Volume: theory against experiment

### β-K2SO4-type Tl2SeO4
| source | value | notes |
|---|---|---|
| measured | 18.84 Å³/atom | 291 K, diffraction |
| LAK | 19.43 Å³/atom | calculated |
| HSE06 | 20.28 Å³/atom | calculated |
| r²SCAN | 18.91 Å³/atom | calculated |

### SrAu2Si2 (I4/mmm)
| source | value | notes |
|---|---|---|
| measured | 19.36 Å³/atom | diffraction |
| PBE | 20.24 Å³/atom | calculated |
| LDA | 18.88 Å³/atom | calculated |
| PBEsol | 19.39 Å³/atom | calculated |

### BaMnSnSe4 (Fdd2)
| source | value | notes |
|---|---|---|
| measured | 30.43 Å³/atom | 298 K, diffraction |
| r2SCAN+rVV10 | 30.44 Å³/atom | calculated |

### YHg2 (P6/mmm)
| source | value | notes |
|---|---|---|
| measured | 23.23 Å³/atom | diffraction |
| r²SCAN | 23.84 Å³/atom | calculated |
| PBEsol | 23 Å³/atom | calculated |
| PBE | 24.42 Å³/atom | calculated |

### Nb2Te3O11 (P21212)
| source | value | notes |
|---|---|---|
| measured | 15.03 Å³/atom | diffraction |
| r²SCAN | 15.48 Å³/atom | calculated |

### PaAs2 (P4/nmm)
| source | value | notes |
|---|---|---|
| measured | 21.33 Å³/atom | diffraction |
| r²SCAN | 21.85 Å³/atom | calculated |
| rev-vdW-DF2 | 21.69 Å³/atom | calculated |
| PBE | 21.91 Å³/atom | calculated |

### CsPrCdTe3 (Cmcm)
| source | value | notes |
|---|---|---|
| measured | 38.59 Å³/atom | 293 K, diffraction |
| r²SCAN | 40.3 Å³/atom | calculated |
| PBE | 41.18 Å³/atom | calculated |
| HSE06 | 40.65 Å³/atom | calculated |

### C10H16O5 (P1)
| source | value | notes |
|---|---|---|
| measured | 8.60 Å³/atom | 200 K, diffraction |
| r2SCAN+rVV10 | 8.04 Å³/atom | calculated |
| rVV10 | 8.098 Å³/atom | calculated |